Calculated properties

Q: What does optB88-vdW give for BaSrCaBr6 (P312)?
A: The magnetization M is 0.0 μB/atom.

Task: estimate the r²SCAN result for ScNiB (Pnma).
Answer: crystallographic density D_x 5.28 g/cm³, ΔE vs. competing phases 146 meV/atom, cohesive energy 5.51 eV per atom and D(E_F) 0.54 per eV per atom

Task: estimate the r²SCAN+D4 result for Si₃(NH₃)H₃NBr₆ (#8).
Answer: calculated minimum direct energy gap 4.51 eV

Q: What does r²SCAN give for Mn₂VPN₄ (#4) (remark: the magnetic order is undecided)?
A: The magnetization M is 0.0 μB/atom.

In experiments on LaAs (Fm-3m), the volume is 28.72 Å³/atom (diffraction).
Q: What does r²SCAN give for rocksalt lanthanum monoarsenide (#225)?
A: The atomic volume is 30 Å³ per atom.

Task: estimate the r²SCAN result for Mg₆Ni₇Be₁₆ (#225).
Answer: crystallographic density D_x 3.73 g/cm³, cohesive energy 3.78 eV per atom and D(E_F) 0.425 per eV per atom

Q: What does PBE0 give for SrPb₃F₈ (#6)?
A: The atomic volume is 16 Å³ per atom.

Task: estimate the HSE result for LiBeBO₃ (#4).
Answer: calculated bandgap energy 8.5 eV

Q: What does HSE give for CsTlCdCl₄ (#11)?
A: The calculated bandgap energy is 4.8 eV.

Task: estimate the r²SCAN result for Zr6Ni7Be16 (Fm-3m).
Answer: magnetization M 0.0 μB/atom

Task: estimate the r²SCAN+U result for Ba₂EuNiTa₂O₉ (#164).
Answer: atomic volume 13 Å³ per atom

Q: What does r²SCAN give for ScAlSi (F-43m)?
A: The crystallographic density D_x is 2.95 g/cm³, the ΔE vs. competing phases is 409 meV/atom, the cohesive energy is 4.31 eV per atom and the D(E_F) is 0.48 per eV per atom.

Q: What does GGA-PBEsol give for Tb₃HO₄ (#187) (remark: 4f moments left out)?
A: The magnetization M is 0.0 μB/atom.

Task: estimate the r²SCAN+rVV10 result for RbPdCN (#99).
Answer: crystallographic density D_x 3.79 g/cm³, ΔE vs. competing phases 160 meV/atom and cohesive energy 4.66 eV per atom

Measurements on FeVO4 (P-1) find an optical gap of 2.1 eV.
Q: What does r²SCAN+rVV10 give for iron orthovanadate (#109)?
A: The calculated bandgap energy is 0.7 eV.

Q: What does r²SCAN give for Sr2Cu3O5 (Immm)?
A: The crystallographic density D_x is 5.99 g/cm³, the ΔE vs. competing phases is 39 meV/atom and the cohesive energy is 4.61 eV per atom.

Task: estimate the G0W0@r²SCAN result for La₂SnSe₄ (#122) (start: r²SCAN).
Answer: min. E_g^dir (G0W0, r2SCAN start) 2.60 eV and lowest direct bandgap relative to the fundamental bandgap (one-shot GW from r2SCAN) 0.42 eV

Task: estimate the HSE result for Na₇Ca₄Bi₅ (#82).
Answer: calculated bandgap energy 1.3 eV

Q: What does r²SCAN give for SrMg₄SiSb₂ (#166)?
A: The magnetization M is 0.0 μB/atom.

Task: estimate the r²SCAN result for YBe₂Si₂ (#129).
Answer: magnetization M 0.0 μB/atom

Task: estimate the r²SCAN result for lithium niobite (#194).
Answer: heat of formation -2.6 eV per atom

Task: estimate the r²SCAN result for NaEu₂O₃ (#71).
Answer: bulk modulus 95 GPa

Q: What does r²SCAN give for Ce₂Co₃Ge₅ (#72)?
A: The calculated bandgap energy is 0.0 eV.

Task: estimate the r²SCAN result for CsK₂As₇ (#2).
Answer: atomic volume 35 Å³ per atom